Computed values

Q: What does Boltzmann equation in r2SCAN give for K2AgSb [Cmcm]?
A: The relative coherence contribution to the lattice thermal conductivity at 300 K (BTE, r2SCAN) is 10.96 %, the ratio of largest to smallest principal lattice thermal conductivity at 300 K from the phonon Boltzmann equation at the r²SCAN level is 1.24, the smallest principal value of the lattice thermal conductivity tensor at 300 K from the Boltzmann transport equation with r²SCAN is 0.84 W/m·K, the mean phonon Γ/ω at 300 K (r2SCAN BTE) is 4.98 % and the κ_l,avg (300 K, phonon BTE, r2SCAN) is 0.91 W/m·K.

Q: What does Boltzmann equation in r2SCAN give for Li4Ca3Si2N6 [C2/m, No. 12]?
A: The relative coherence contribution to the lattice thermal conductivity at 300 K (BTE, r2SCAN) is 11.00 %, the ratio of largest to smallest principal lattice thermal conductivity at 300 K from the phonon Boltzmann equation at the r²SCAN level is 1.32, the smallest principal value of the lattice thermal conductivity tensor at 300 K from the Boltzmann transport equation with r²SCAN is 3.81 W/m·K, the mean phonon Γ/ω at 300 K (r2SCAN BTE) is 2.20 % and the average lattice thermal conductivity at 300 K (r2SCAN) is 4.32 W/m·K.

Q: What does Boltzmann equation in r2SCAN give for SrLaO2Br [Cmcm, No. 63]?
A: The relative coherence contribution to the lattice thermal conductivity at 300 K (BTE, r2SCAN) is 9.95 %, the ratio of largest to smallest principal lattice thermal conductivity at 300 K from the phonon Boltzmann equation at the r²SCAN level is 5.70, the smallest principal value of the lattice thermal conductivity tensor at 300 K from the Boltzmann transport equation with r²SCAN is 0.48 W/m·K, the mean phonon Γ/ω at 300 K (r2SCAN BTE) is 7.19 % and the κ_l,avg (300 K, phonon BTE, r2SCAN) is 1.76 W/m·K.

Q: What does Boltzmann equation in r2SCAN give for GaGeO3 [P-31m, No. 162]?
A: The relative coherence contribution to the lattice thermal conductivity at 300 K (BTE, r2SCAN) is 1.58 %, the ratio of largest to smallest principal lattice thermal conductivity at 300 K from the phonon Boltzmann equation at the r²SCAN level is 1.49, the lattice thermal conductivity along the least conductive direction at 300 K (r2SCAN) is 20.09 W/m·K, the mean phonon Γ/ω at 300 K (r2SCAN BTE) is 1.28 % and the κ_l,avg (300 K, phonon BTE, r2SCAN) is 26.68 W/m·K.

Q: What does Boltzmann equation in r2SCAN give for SrSiN2 [P2_1/c, No. 14]?
A: The relative coherence contribution to the lattice thermal conductivity at 300 K (BTE, r2SCAN) is 8.63 %, the ratio of largest to smallest principal lattice thermal conductivity at 300 K from the phonon Boltzmann equation at the r²SCAN level is 1.81, the smallest principal value of the lattice thermal conductivity tensor at 300 K from the Boltzmann transport equation with r²SCAN is 3.01 W/m·K, the mean relative phonon linewidth at 300 K (r2SCAN) is 1.9 % and the κ_l,avg (300 K, phonon BTE, r2SCAN) is 4.28 W/m·K.

Q: What does Boltzmann equation in r2SCAN give for Cu2Al2TeSe3 [C2, No. 5]?
A: The relative coherence contribution to the lattice thermal conductivity at 300 K (BTE, r2SCAN) is 1.61 %, the ratio of largest to smallest principal lattice thermal conductivity at 300 K from the phonon Boltzmann equation at the r²SCAN level is 1.18, the smallest principal value of the lattice thermal conductivity tensor at 300 K from the Boltzmann transport equation with r²SCAN is 5.19 W/m·K, the mean phonon Γ/ω at 300 K (r2SCAN BTE) is 1.80 % and the κ_l,avg (300 K, phonon BTE, r2SCAN) is 5.71 W/m·K.

Task: estimate the Boltzmann equation in r2SCAN result for cordierite (Mg2Al4Si5O18).
Answer: relative coherence contribution to the lattice thermal conductivity at 300 K (BTE, r2SCAN) 11.69 % and mean phonon Γ/ω at 300 K (r2SCAN BTE) 1.39 %

Q: What does Boltzmann equation in r2SCAN+rVV10 give for Y2PbTe [I41/amd]?
A: The relative coherence contribution to the lattice thermal conductivity at 300 K (BTE, r2SCAN) is 1.30 % and the mean phonon Γ/ω at 300 K (r2SCAN BTE) is 0.59 %.

Q: What does Boltzmann equation in r2SCAN+rVV10 give for CdBiP [C2]?
A: The relative coherence contribution to the lattice thermal conductivity at 300 K (BTE, r2SCAN) is 4.00 % and the mean phonon Γ/ω at 300 K (r2SCAN BTE) is 2.50 %.

Task: estimate the Boltzmann equation in r2SCAN+rVV10 result for MgCd2Se3 [Imm2, No. 44].
Answer: relative coherence contribution to the lattice thermal conductivity at 300 K (BTE, r2SCAN) 1.63 %, ratio of largest to smallest principal lattice thermal conductivity at 300 K from the phonon Boltzmann equation at the r²SCAN level 1.33, smallest principal value of the lattice thermal conductivity tensor at 300 K from the Boltzmann transport equation with r²SCAN 4.22 W/m·K, mean phonon Γ/ω at 300 K (r2SCAN BTE) 1.76 % and mean phonon thermal conductivity κ_ph at 300 K calculated using r2SCAN with van der Waals corrections 4.93 W/m·K

Q: What does Boltzmann equation in r2SCAN give for Ca3Al2O6 [I4/mmm, No. 139]?
A: The relative coherence contribution to the lattice thermal conductivity at 300 K (BTE, r2SCAN) is 10.89 %, the ratio of largest to smallest principal lattice thermal conductivity at 300 K from the phonon Boltzmann equation at the r²SCAN level is 1.81, the smallest principal value of the lattice thermal conductivity tensor at 300 K from the Boltzmann transport equation with r²SCAN is 4.68 W/m·K, the mean relative phonon linewidth at 300 K (r2SCAN) is 2.6 % and the average lattice thermal conductivity at 300 K (r2SCAN) is 7.22 W/m·K.

Task: estimate the Boltzmann equation in r2SCAN result for MgV2O5 [Cmcm, No. 63].
Answer: relative coherence contribution to the lattice thermal conductivity at 300 K (BTE, r2SCAN) 6.98 % and mean phonon Γ/ω at 300 K (r2SCAN BTE) 2.61 %

Task: estimate the Boltzmann equation in r2SCAN+rVV10 result for ilmenite-type NaNbO3 [R-3, No. 148].
Answer: relative coherence contribution to the lattice thermal conductivity at 300 K (BTE, r2SCAN) 6.45 %, ratio of largest to smallest principal lattice thermal conductivity at 300 K from the phonon Boltzmann equation at the r²SCAN level 2.04, smallest principal value of the lattice thermal conductivity tensor at 300 K from the Boltzmann transport equation with r²SCAN 3.32 W/m·K, mean phonon Γ/ω at 300 K (r2SCAN BTE) 2.41 %, κ_l,avg (300 K, phonon BTE, r2SCAN) 5.62 W/m·K and mean phonon thermal conductivity κ_ph at 300 K and 20 nm grain size calculated using r2SCAN with van der Waals corrections 2.78 W/m·K

Q: What does Boltzmann equation in r2SCAN+rVV10 give for K2Sb4S7 [C2/c, No. 15]?
A: The relative coherence contribution to the lattice thermal conductivity at 300 K (BTE, r2SCAN) is 35.00 %, the ratio of largest to smallest principal lattice thermal conductivity at 300 K from the phonon Boltzmann equation at the r²SCAN level is 1.69, the smallest principal value of the lattice thermal conductivity tensor at 300 K from the Boltzmann transport equation with r²SCAN is 0.54 W/m·K, the mean phonon Γ/ω at 300 K (r2SCAN BTE) is 4.88 % and the κ_l,avg (300 K, phonon BTE, r2SCAN) is 0.67 W/m·K.

Q: What does Boltzmann equation in r2SCAN+rVV10 give for PbGa2O4 [Ama2, No. 40]?
A: The relative coherence contribution to the lattice thermal conductivity at 300 K (BTE, r2SCAN) is 21.64 %, the ratio of largest to smallest principal lattice thermal conductivity at 300 K from the phonon Boltzmann equation at the r²SCAN level is 1.11, the smallest principal value of the lattice thermal conductivity tensor at 300 K from the Boltzmann transport equation with r²SCAN is 1.35 W/m·K, the mean phonon Γ/ω at 300 K (r2SCAN BTE) is 4.38 %, the κ_l,avg (300 K, phonon BTE, r2SCAN) is 1.44 W/m·K and the mean phonon thermal conductivity κ_ph at 300 K and 20 nm grain size calculated using r2SCAN with van der Waals corrections is 0.998 W/m·K.

Q: What does Boltzmann equation in r2SCAN give for Zn4Sn2O7(O3) [Imm2]?
A: The relative coherence contribution to the lattice thermal conductivity at 300 K (BTE, r2SCAN) is 13.86 %, the κ_L,max/κ_L,min (r2SCAN, 300 K) is 1.35, the lattice thermal conductivity along the least conductive direction at 300 K (r2SCAN) is 1.99 W/m·K, the mean relative phonon linewidth at 300 K (r2SCAN) is 3.4 % and the κ_l,avg (300 K, phonon BTE, r2SCAN) is 2.32 W/m·K.

Q: What does Boltzmann equation in r2SCAN+rVV10 give for Mg5TeSe4 [I-4m2, No. 119]?
A: The relative coherence contribution to the lattice thermal conductivity at 300 K (BTE, r2SCAN) is 1.00 %, the ratio of largest to smallest principal lattice thermal conductivity at 300 K from the phonon Boltzmann equation at the r²SCAN level is 1.81, the smallest principal value of the lattice thermal conductivity tensor at 300 K from the Boltzmann transport equation with r²SCAN is 7.44 W/m·K, the mean phonon Γ/ω at 300 K (r2SCAN BTE) is 0.70 % and the mean phonon thermal conductivity κ_ph at 300 K calculated using r2SCAN with van der Waals corrections is 11.5 W/m·K.

Task: estimate the Boltzmann equation in r2SCAN result for RuGa2 [Fddd, No. 70].
Answer: relative coherence contribution to the lattice thermal conductivity at 300 K (BTE, r2SCAN) 3.44 %, ratio of largest to smallest principal lattice thermal conductivity at 300 K from the phonon Boltzmann equation at the r²SCAN level 1.74, smallest principal value of the lattice thermal conductivity tensor at 300 K from the Boltzmann transport equation with r²SCAN 5.96 W/m·K, mean phonon Γ/ω at 300 K (r2SCAN BTE) 1.14 % and average lattice thermal conductivity at 300 K (r2SCAN) 7.5 W/m·K
In experiments on RuGa2 (Fddd), the thermal conductivity is 7 W/(m K) (polycrystal, 95% dense, 295 K, laser flash).

Q: What does Boltzmann equation in r2SCAN give for Al8SiO14 [Pmc2_1, No. 26]?
A: The relative coherence contribution to the lattice thermal conductivity at 300 K (BTE, r2SCAN) is 4.00 % and the mean phonon Γ/ω at 300 K (r2SCAN BTE) is 0.90 %.

Task: estimate the Boltzmann equation in r2SCAN result for BaTe2 [I4/mcm, No. 140].
Answer: relative coherence contribution to the lattice thermal conductivity at 300 K (BTE, r2SCAN) 7.00 %, ratio of largest to smallest principal lattice thermal conductivity at 300 K from the phonon Boltzmann equation at the r²SCAN level 1.02, smallest principal value of the lattice thermal conductivity tensor at 300 K from the Boltzmann transport equation with r²SCAN 1.39 W/m·K, mean relative phonon linewidth at 300 K (r2SCAN) 2.7 % and average lattice thermal conductivity at 300 K (r2SCAN) 1.41 W/m·K

Q: What does Boltzmann equation in r2SCAN give for LiBeAs [P4/nmm, No. 129]?
A: The relative coherence contribution to the lattice thermal conductivity at 300 K (BTE, r2SCAN) is 2.12 %, the lattice thermal conductivity anisotropy κ_max/κ_min at 300 K (dispersion-corrected r2SCAN) is 2.17, the lowest directional κ_L at 300 K (r2SCAN+vdW) is 4.60 W/m·K, the mode-averaged phonon linewidth normalized by frequency at 300 K in r2SCAN with van der Waals corrections is 2.87 % and the directionally averaged κ_L at 300 K (r2SCAN, with vdW corrections for layers and chains) is 8.18 W/m·K.

Task: estimate the Boltzmann equation in r2SCAN+rVV10 result for InGaAsP [R3m, No. 160].
Answer: relative coherence contribution to the lattice thermal conductivity at 300 K (BTE, r2SCAN) 0.43 %, ratio of largest to smallest principal lattice thermal conductivity at 300 K from the phonon Boltzmann equation at the r²SCAN level 1.11, smallest principal value of the lattice thermal conductivity tensor at 300 K from the Boltzmann transport equation with r²SCAN 20.28 W/m·K, mean phonon Γ/ω at 300 K (r2SCAN BTE) 1.01 % and κ_l,avg (300 K, phonon BTE, r2SCAN) 21.77 W/m·K

Task: estimate the Boltzmann equation in r2SCAN result for Y6MoO12 [R-3, No. 148].
Answer: relative coherence contribution to the lattice thermal conductivity at 300 K (BTE, r2SCAN) 15.48 %, ratio of largest to smallest principal lattice thermal conductivity at 300 K from the phonon Boltzmann equation at the r²SCAN level 1.33, smallest principal value of the lattice thermal conductivity tensor at 300 K from the Boltzmann transport equation with r²SCAN 3.25 W/m·K, mean phonon Γ/ω at 300 K (r2SCAN BTE) 2.94 % and average lattice thermal conductivity at 300 K (r2SCAN) 3.61 W/m·K

Task: estimate the Boltzmann equation in r2SCAN result for La2HfO5 [Pnma, No. 62].
Answer: relative coherence contribution to the lattice thermal conductivity at 300 K (BTE, r2SCAN) 28.74 %, ratio of largest to smallest principal lattice thermal conductivity at 300 K from the phonon Boltzmann equation at the r²SCAN level 1.58, smallest principal value of the lattice thermal conductivity tensor at 300 K from the Boltzmann transport equation with r²SCAN 1.41 W/m·K, mean phonon Γ/ω at 300 K (r2SCAN BTE) 6.89 % and average lattice thermal conductivity at 300 K (r2SCAN) 1.79 W/m·K